Calculated properties

Within HSE06, MgFBr [No. 194] (uniaxial [11̄00] strain of +1.2%) is found to have a computed min. direct gap of 5.164 eV.
HgMg₃S₂Se₂ [No. 25] was studied in HSE06@PBE, where its computed min. direct gap equals 2.282 eV.
Within PBE, KSbSe2 [P2/c] (-4.5% biaxial strain in the (100) plane) is found to have a computed min. direct gap of 1.054 eV.
Rb₂ZnSeSO₆ [No. 166] was studied in PBEsol, where its computed min. direct gap equals 4.007 eV.
Experimentally, unstrained MgSiO3 (enstatite, Pbca) has a band gap of 8.8 eV (300 K, normal-incidence specular reflectance). MgSiO₃ (magnesium metasilicate) [No. 12] (+3% equibiaxial strain in (100)) was studied in RPBE, where its computed min. direct gap equals 4.715 eV.
Experimentally, unstrained Cu2ZnSnSe4 (I-4) has a band gap of 1.04 eV. Cu₂ZnSnSe₄ (CZTSe) [No. 121] (-1.6% equibiaxial strain in (001)) was studied in HSE06, where its computed min. direct gap equals 0.623 eV.
HfZrGe2O8 [P2] (+1% biaxial strain in the (100) plane) was studied in WC, where its computed min. direct gap equals 3.569 eV.
Within PBE+D3(BJ), Ba₂PCl [No. 166] (uniaxial [112̄0] strain of +1.6%) is found to have a computed min. direct gap of 1.125 eV.
In₄Al₂P₅As [No. 6] was studied in HSE06@PBE, where its computed min. direct gap equals 1.485 eV.
Within LAK, YIn₅N₆ [No. 10] is found to have a computed min. direct gap of 0.861 eV.
In experiments on WS2 (P63/mmc), the smallest direct gap is 1.97 eV (roughly, as the A exciton's energy, at an unstated temperature, by spectroscopic ellipsometry, on exfoliated multilayer flakes). Within r2SCAN, 2H-tungsten disulfide is found to have a computed min. direct gap of 1.928 eV.
Experimentally, In3AlP4 (alloy, P63mc) has a band gap of 2.05 eV (nanostructure, 300 K, cathodoluminescence). In₃AlP₄ [No. 8] was studied in GLLB-SC, where its computed min. direct gap equals 2.121 eV.
Experiment gives unstrained GeSe2 (P21/c) a band gap of 2.5 eV (crystalline). Within PBEsol, GeSe₂ (germanium diselenide) [No. 122] (uniaxial [001] strain of +1.5%) is found to have a computed min. direct gap of 1.349 eV.
hexagonal yttrium orthoaluminate [No. 194] was studied in PBE, where its computed min. direct gap equals 4.054 eV.
Experimentally, unstrained As2S3 (phase not stated) has a smallest direct gap of 2.8 eV (single crystal, absorption). As₂S₃ (arsenic trisulfide) [No. 12] (with the lattice vectors of As₂Se₃) was studied in PBE+D3(BJ), where its computed min. direct gap equals 0.805 eV.
HfTi₃O₈ [No. 6] (-2% equibiaxial strain in (001)) was studied in SCAN, where its computed min. direct gap equals 3.766 eV.
In the lab, CdCl2 (R-3m) shows a band gap of 6.4 eV (single crystal, near-normal-incidence reflectance). CdCl₂ (cadmium chloride) [No. 115] was studied in GW (G0W0 from PBE), where its computed min. direct gap equals 5.043 eV.
LaSi₂NbO₈ [No. 119] was studied in PBEsol, where its computed min. direct gap equals 2.363 eV.
MgCdZn₄O₆ [No. 10] was studied in revPBE, where its computed min. direct gap equals 1.146 eV.
Within LDA, Pb₅SeTe₄ [No. 166] (uniaxial [112̄0] strain of -1.5%) is found to have a computed min. direct gap of 0.433 eV.
Measurements on MgZn2O3 (alloy, P63mc) find a band gap of 3.99 eV (film, optical transmission). Within PBEsol+D3(BJ), MgZn₂O₃ [No. 36] (uniaxial [010] strain of -3%) is found to have a computed min. direct gap of 1.481 eV.
Experimentally, HfO2 (phase not stated) has a smallest direct gap of 5.9 eV. Within GW (G0W0 from PBEsol), fluorite hafnium oxide is found to have a computed min. direct gap of 5.346 eV.
Within HSE06@PBE, Li2TaNbO6 [P4/m] (at 10 GPa) is found to have a computed min. direct gap of 4.130 eV.
half-Heusler ScNiSb was studied in PBEsol, where its computed min. direct gap equals 1.310 eV.